Calculated properties

MACE-MPA-0 (machine-learned potential) run on potassium metaniobate (No. 99) finished: volume = 13.7 Å³/atom; vs expt.: volume 12.98 Å³/atom (diffraction)